Calculated properties

Formula	Space group	Case	Functional	Remark	Result
Sc6Hf3Ge2C6	C2/m	-	r2SCAN	-	crystallographic density Dx 6.25 g/cm³; energy relative to competing phases 62 meV atom⁻¹; atomization energy per atom 6.52 eV/atom; DOS at the Fermi level 0.23 per eV per atom
Y3Sb5O12	I-43m, no. 217	(100)-oriented surface	r2SCAN	-	surface energy σ 0.97 J/m²
AuSb16F47	P1, no. 1	(1-10)-oriented surface	r²SCAN+rVV10	-	surface energy σ 0.28 J/m²
Nb2PSe2	P6_3/mmc, no. 194	-	PBEsol	-	K0 64 GPa
Li2TlMgSbSe4	P6_3mc, no. 186	-	r²SCAN+rVV10	-	cell volume per atom 23.9 A^3/atom
ZnGa7Al7PbAs16	C2, no. 5	-	HSE06	-	crystallographic density Dx 4.77 g/cm³; energy relative to competing phases 23 meV atom⁻¹
NaLiMg4Ga2Te8	P-42m, no. 111	-	r²SCAN+rVV10	-	K0 34 GPa
Sc12V8C19	R3m, no. 160	-	r2SCAN	the magnetic order is undecided	largest site-resolved magnetic moment 0.41 μB; magnetic polarization J 0.02 T; unsigned degree of spin polarisation at EF 3 %; ferromagnetic stabilization energy relative to the lowest competing magnetic order -3 meV per magnetic atom
YNi3B2	P6/mmm	(11-22) surface, no spin	r2SCAN	-	workfunction 3.65 eV
NiPt6Al	Fm-3m, no. 225	-	r2SCAN	-	net spin moment 0.23 Bohr magnetons per atom
Pt8Cu3Ag5	R-3m, no. 166	(01-12)-oriented surface	r²SCAN+rVV10	-	surface energy σ 1.80 J/m²
Sc2SiTe	R-3m, no. 166	(10-14)-oriented surface	r2SCAN	-	surface energy σ 0.67 J/m²
Ni3N (trinickel nitride)	P6_322, no. 182	(10-11)-oriented surface, no spin	r2SCAN	-	surface energy σ 1.77 J/m²
Mg3ZnO4	I4/mmm	ion: Mn2+, site: Mg	a hybrid's calculation of manganese's light (HSE06 ΔSCF on r²SCAN+U's structure, scaled to measurement)	-	emission energy Eem of Mn²⁺ 1.67 eV
TaVSi	P-62m, no. 189	-	r2SCAN	-	crystallographic density Dx 9.81 g/cm³; atomization energy per atom 6.39 eV/atom; DOS at the Fermi level 0.245 per eV per atom
Sr3Cd2As2Se2	Pnnm, no. 58	-	HSE06	-	theoretical band gap Eg 1.79 eV
Ir19Al17Si25	Cm, no. 8	neutral Ir vacancy (V_{Ir}), Ir-rich	r2SCAN	-	formation energy 0.52 eV
Cs2LuYSi2S8	P2_1, no. 4	-	r2SCAN	-	net spin moment 0.00 Bohr magnetons per atom
TlV4S8	R3m	-	r2SCAN	-	crystallographic density Dx 3.64 g/cm³; energy relative to competing phases 18 meV atom⁻¹; atomization energy per atom 4.43 eV/atom
CsIn4As3S2	P-4m2	-	r²SCAN+rVV10	-	net spin moment 0.00 Bohr magnetons per atom
NiIn3	P4_2/mnm, no. 136	(101)-oriented surface	learned potential, on a structure that it relaxed and DFT didn't	-	machine-learning force field (MLFF) adsorption energy ΔE_ads of H at a geometry relaxed only with the MLFF -0.03 eV; CO adsorption energy from a machine learning potential (structure relaxed with that potential, not DFT) -0.95 eV; H adsorption energy minus CO adsorption energy from a machine-learned potential (geometry optimised with that potential, not DFT) 0.92 eV
pyrochlore Lu2V2O7	-	-	r2SCAN	-	G-modulus 99 GPa; Young's modulus E 258 GPa
NaYS4	P4/nbm, no. 125	-	rev-vdW-DF2	-	net spin moment 0.00 Bohr magnetons per atom
Tb5Ag2Sb	Fmmm	(110) surface	r²SCAN+rVV10	-	workfunction 3.47 eV